crystal & symmetry & system & theory & remark & result & expt. \\
\hline
Ag3Sb & Pmm2 & - & DFT-LDA & - & average DOS within approximately ±0.4 eV of the Fermi level 0.302 states/eV per atom & - \\
A15 V₃Si & Pm3̄n & point defect Va_V⁰, 32 atoms per supercell & r²SCAN & doubtful & average DOS within approximately ±0.4 eV of the Fermi level 0.987 states/eV per atom & - \\
orthorhombic TiMoSi₄ & F222 & - & r²SCAN & - & average DOS within approximately ±0.4 eV of the Fermi level 0.323 states/eV per atom & - \\
rutile MnO₂ & - & - & GGA-PBEsol & - & average DOS within approximately ±0.4 eV of the Fermi level 0.277 states/eV per atom; highest spin moment of any atom 2.425 μB & ordered moment = 2.34 μB (rutile, for Mn, neutron scattering) \\
monoclinic ZrTi₂N₃ & P2/m & point defect Vac_Ti⁰ (site 3 of 3), 24 atoms per supercell & DFT-LDA & - & average DOS within approximately ±0.4 eV of the Fermi level 0.354 states/eV per atom & - \\
TaNbWP3 & P3m1 & neutral P-on-W antisite, 24-atom cell & GGA-PBE & - & average DOS within approximately ±0.4 eV of the Fermi level 0.320 states/eV per atom & - \\
cubic WAu & Pm3̄m & - & DFT-LDA & - & average DOS within approximately ±0.4 eV of the Fermi level 1.154 states/eV per atom & - \\
Hg2MnReO6 & Fm-3m & - & WC & not the ground state & average DOS within approximately ±0.4 eV of the Fermi level 0.393 states/eV per atom; spin polarization near the Fermi level 32.87 %; highest spin moment of any atom 3.430 μB & - \\
LaGa2 & P6/mmm & neutral N interstitial, 24-atom cell & GGA-PBEsol & - & average DOS within approximately ±0.4 eV of the Fermi level 0.465 states/eV per atom & - \\
potarite (PdHg) & P4/mmm & point defect Cd_Hg, substituted fraction x = 1/16 & SCAN & - & average DOS within approximately ±0.4 eV of the Fermi level 0.283 states/eV per atom & - \\
trigonal WVS₃Se & P3m1 & point defect Bi_Se, substituted fraction x = 1/4 & PBE+D3(BJ) & doubtful & average DOS within approximately ±0.4 eV of the Fermi level 0.518 states/eV per atom; spin polarization near the Fermi level -7.88 %; total spin moment per cell 1.122 μB & - \\
monoclinic ordered NbAs₀.₂₅P₀.₇₅ & Cm & point defect Sn_P (site 2 of 3), in-plane biaxial strain of +1%, (001)-oriented ({101} in the tetragonal setting), 1 of 9 sites doped & r²SCAN & - & average DOS within approximately ±0.4 eV of the Fermi level 0.300 states/eV per atom & - \\